Experimentally, Cs2AgSbCl6 (Fm-3m) has a highest zone-centre phonon of 288 cm⁻¹ (powder, Raman). DFT (PBEsol) predicts that cubic Cs₂AgSbCl₆ (remark: without LO-TO splitting) has a highest optical phonon frequency at Γ of 269 cm⁻¹.
Measurements on unstrained AgSbS2 (miargyrite, C2/c) find a band gap of 1.7 eV. PBEsol+D3 gives α-AgSbS₂ [C2/c, no. 15] ((100) in-plane biaxial strain of +2.4%) a calculated lowest direct band-gap energy E_dir of 1.409 eV.
PET-MAD-S 1.6 (machine-learned potential) predicts that MgLa₃Ru [Pm3̄m, no. 221] ((001) in-plane biaxial strain of +0.5%) has an atomic volume of 34 Å³/atom.
r2SCAN+SOC gives RhAuCd2In2 [P4/mmm] (remark: doubtful: it includes the strain energy of another functional's geometry) a formation energy of -0.2 eV per atom.